* AlVCo₃O₆ (Cm, no. 8): PBE+U volume 11.4 Å³/atom
* V₃NbO₈ (Cm, no. 8): PBEsol volume 11.7 Å³/atom
* VGaC₂ (Cm, no. 8), biaxially strained by +4.5% in the (001) plane: PBEsol volume 12.4 Å³/atom
* Ti (Fm-3m): r²SCAN volume 17.4 Å³/atom; vs lab value: Ti (P63/mmc): volume 17.66 Å³/atom (diffraction)
* lanthanum orthoantimonate (Cmc2₁, no. 36): PBE volume 14.1 Å³/atom
* tantalum(V) nitride (Cmcm, no. 63): PBEsol volume 12.7 Å³/atom; vs lab value: volume 12.73 Å³/atom (diffraction)
* Co₉Fe (P6̄m2, no. 187): PET-OMat-S (machine-learned potential) volume 10.8 Å³/atom
* InGaAl2SbAs3 (Pm), at 2 GPa: LDA volume 24.3 Å³/atom